Simulation summary

MoW₆Al (space group R3̄m, #166) by r2SCAN+SOC → cell volume per atom 16 Å^3/atom
GeS₃ (space group P2₁/m, #11), under 1.5 GPa pressure by DFT-LDA → cell volume per atom 19 Å^3/atom
Al₄NP₂As (space group Pmm2, #25) by GFN1-xTB (tight binding) → cell volume per atom 19 Å^3/atom
CoFeAl (space group I4mm, #107) by revTPSS → cell volume per atom 12 Å^3/atom
PtNiSi₂ (space group Pm, #6), (001) biaxial strain, ε = -1.6% by SevenNet-l3i5 (machine-learned potential) → cell volume per atom 14 Å^3/atom
C₁₀H₂F₄O₂S (space group P1̄, #2) by HSE06+D3 → cell volume per atom 12 Å^3/atom; vs experiment: volume 11.88 Å³/atom (120 K, diffraction)
EuHCl (space group P4/nmm), -1% uniaxial strain along [110] by PET-OMat-S (machine-learned potential) → cell volume per atom 19 Å^3/atom
TaFeTe₂ (space group P3m1, #156), 120° spiral spin structure by r2SCAN+D3(BJ) (remark: doubtful) → cell volume per atom 24 Å^3/atom
CaCuF6 (space group C2/m) by SevenNet-0 (machine-learned potential) → cell volume per atom 12 Å^3/atom
RbMgCrCl₆ (space group P312, #149), alternating spin-up and spin-down (101̄1) planes by r²SCAN → cell volume per atom 28 Å^3/atom
Co₄PtAl₅ (space group P4/mmm, #123) by SevenNet-l3i5 (machine-learned potential) → cell volume per atom 12 Å^3/atom
CdMnSSe (space group Pmm2, #25), ferromagnetic configuration by GGA-PBEsol → cell volume per atom 25 Å^3/atom
Sr₂LaTaO₆ (space group C2/m, #12), (001) biaxial strain, ε = -3% by MACE-MPA-0 (machine-learned potential) → cell volume per atom 15 Å^3/atom
ordered Cd₀.₁₂₅Zn₀.₈₇₅ (space group Fm3̄m, #225) by DFT-LDA → cell volume per atom 14 Å^3/atom
Be₂Zn₃S₃Te₂ (space group R3m, #160) by r²SCAN → cell volume per atom 21 Å^3/atom
Ba₂CuAgSb₂ (space group P6̄m2, #187), +1% axial strain in the [112̄0] direction by HSE → cell volume per atom 31 Å^3/atom